| formula | symmetry | case | theory | remark | highest-frequency Γ mode without LO–TO splitting [cm-1] | measured |
|---|---|---|---|---|---|---|
| CrB-type calcium monosilicide | - | -3% uniaxial strain along [100] | HSE06 hybrid DFT | without LO-TO splitting | 386 | CaSi (Cmcm): highest zone-centre phonon 355.9 cm⁻¹ (film, micro-Raman at room temperature) |
| BaAuAs | P-6m2 | - | DFT-LDA | without LO-TO splitting | 165 | - |
| rutile stannic oxide | - | +1.6% uniaxial strain along [110] | HISS | without LO-TO splitting | 801 | unstrained SnO2 (rutile, P42/mnm): highest zone-centre phonon 782 cm⁻¹ (single crystal, B2g) |
| Zr2Au4ZnAl | P-3m1 | - | DFT (PBEsol) | without LO-TO splitting | 282 | - |
| RuAu3 | Pm-3m | on the lattice of RuPt3 | DFT-LDA | without LO-TO splitting | 231 | - |
| Ta4CuPtAl4 | Amm2 | - | DFT (PBEsol) | without LO-TO splitting | 356 | - |
| YScO2S | P4mm | - | DFT (PBEsol) | without LO-TO splitting | 571 | - |
| ZnInGaTe4 | I-4 | - | BEEF-vdW | without LO-TO splitting | 198 | - |